Compound	Symmetry	Theory	Remark	Calculated band gap [eV]	experiment
Ac2NiO4	I4/mmm	r²SCAN+U	-	2.16	-
ordered Ga0.5Al1.5O3	R-3	HSE06	-	6.89	Ga0.5Al1.5O3 (alloy, R-3c): band gap = 7.88 eV (film, XPS energy-loss onset)
KNiIrCl6	P312	HSE06	-	3.58	-
Na6MoAs4	P6_3mc	r²SCAN+rVV10	-	1.01	-
RbPtPaSe3	Cmcm	r²SCAN+rVV10	-	0.48	-
Na2PbNiCl6	R3	r²SCAN+U+rVV10	-	2.91	-
Tl2TcClF5	I4mm	r2SCAN	-	2.59	-
MgPtAuIn	P4mm	r2SCAN	-	0.00	-
Sn3Bi2As6	R3m	r²SCAN+rVV10	-	0.00	-
orthorhombic dibismuth triselenide	-	GW (G0W0@r²SCAN)	-	1.57	Bi2Se3 (tetradymite, R-3m): band gap = 0.27 eV (298 K)
SrCoZr2N4	Cmcm	HSE06	-	0.97	-
IrIBr6	C2/m	r²SCAN+rVV10	-	0.00	-
MnRu2Ir5	I4/mmm	r2SCAN	-	0.00	-
K5EuMo4O16	P2/m	HSE06	-	3.16	-
orthorhombic praseodymium orthochromite	-	HSE06	4f levels left out	4.40	band gap = 3.2 eV (powder, diffuse reflectance)
Y6IrCu2	Immm	r2SCAN	-	0.00	-
HfNiRh2	P4/mmm	r2SCAN	-	0.00	-
CsKCa2As2	P4mm	HSE06	-	1.93	-
Tl4MnSc3Se8	R-3m	r²SCAN+rVV10	-	0.00	-
FrHCl6	C2/m	HSE06	-	3.80	-
sulvanite-type Cu3NbTe4	-	HSE06	-	1.52	-
Sr2Ca(AsO4)2	R-3m	HSE06	-	6.15	-
CoP2O6	C2/c	HSE06	-	4.91	-
Pb2Cu3B4O11	P2/c	HSE06	-	3.92	-